Task: estimate the GGA-PBEsol result for a film, in (101̄0) orientation, of VP (t ≈ 8 Å, outermost P atoms replaced with As).
Answer: electron work function 4.81 eV

Q: What does optB86b-vdW give for the (001) surface of MoFe2B4 (space group Immm) (6.3 Å film)?
A: The electron work function is 4.80 eV.

Q: What does GGA-PBEsol give for the (100) facet of ordered Zr₀.₅Ti₀.₅Si (space group Pmn2₁) (thickness t = 5.6 Å)?
A: The electron work function is 3.94 eV.

Q: What does GGA-PBEsol give for the (110) facet of Ni₂Au₃Al₃ (space group P4mm) (thickness t = 11.5 Å)?
A: The electron work function is 4.73 eV.

Q: What does GGA-PBEsol give for a 2D form of WZrS₃Te (remark: doubtful)?
A: The electron work function is 5.31 eV.

As measured, MoN (phase not stated) has a work function of 5.33 eV (capacitor top electrode material).
Q: What does r²SCAN give for the (112̄0) facet of MoN (space group P6₃/mmc) (thickness t = 5.7 Å)?
A: The electron work function is 4.19 eV.

Task: estimate the GGA-PBE result for the neutral In vacancy in a sheet of ordered In₀.₅Ga₀.₅Se (32-site supercell) (remark: doubtful).
Answer: electron work function 5.88 eV

Task: estimate the r²SCAN result for the (001) facet of PdSi (space group P2₁3) (thickness t = 7.3 Å).
Answer: electron work function 4.59 eV

When the (111) surface of Pd (Fm-3m) is measured, the work function is 5.55 eV ((111) face).
Task: estimate the revPBE result for the (111) facet of face-centered cubic Pd (thickness t = 8.9 Å).
Answer: electron work function 4.98 eV

Task: estimate the GGA-PBEsol result for the (100) facet of TiNbO₄ (space group Cmmm) (thickness t = 6.6 Å).
Answer: electron work function 4.72 eV

Task: estimate the GGA-PBE result for the (110) facet of B2 ScRu (thickness t = 18.2 Å).
Answer: electron work function 4.08 eV

Task: estimate the PBE+D3(BJ) result for a sheet of Ta2NiSe5 (space group Cmcm) (2 layers).
Answer: electron work function 4.93 eV

Task: estimate the GGA-PBEsol result for the (0001) surface of Ti3Pb (space group P63/mmc) (9.5 Å film).
Answer: electron work function 4.31 eV

Q: What does GGA-PBE give for a 2D form of 1T-PtSe₂ (3-layer-thick film)?
A: The electron work function is 4.72 eV.

Q: What does DFT-LDA give for the (101) surface of Ni2TlS2 (space group I4/mmm) (7.1 Å film)?
A: The electron work function is 4.84 eV.

Task: estimate the GGA-PBE result for the (111) surface of Ir2P (space group Fm-3m) (9.7 Å film).
Answer: electron work function 4.96 eV

Q: What does GGA-PBEsol give for the (010) facet of LiSr₂Ge₃ (space group Pnnm) (thickness t = 17.6 Å)?
A: The electron work function is 2.52 eV.

As measured, TaN (phase not stated) has a work function of 4.3 eV (film, approximate, gate metal).
Task: estimate the GGA-PBE result for the (101̄0) facet of TaN (space group P6̄2m) (thickness t = 16.6 Å).
Answer: electron work function 4.38 eV

Task: estimate the vdW-DF-cx result for a film, in (010) orientation, of PtNiSi₂ (about 11 Å thick, orientation given in the ordered crystal's axes, with aluminum in place of the outermost silicon).
Answer: electron work function 4.09 eV

Experiment gives HfC (Fm-3m) a work function of 3.4 eV.
Q: What does WC give for the (001) facet of B1 HfC (thickness t = 4.6 Å)?
A: The electron work function is 2.94 eV.

Q: What does GGA-PBEsol give for a (110) film of BAs (about 14 Å thick, with N for the outermost As)?
A: The electron work function is 4.74 eV.

Task: estimate the r²SCAN result for a 2D form of BiVP₂Br₂ (space group Pm) (2-layer-thick film) (remark: doubtful).
Answer: electron work function 5.88 eV

Task: estimate the GGA-PBEsol result for the (001) surface of CrB-type CaSi (space group Cmcm) (9.7 Å film).
Answer: electron work function 3.44 eV

Q: What does GGA-PBE give for the (112̄0) facet of 1H-CaAlSi (space group P6̄m2) (thickness t = 4.2 Å)?
A: The electron work function is 3.77 eV.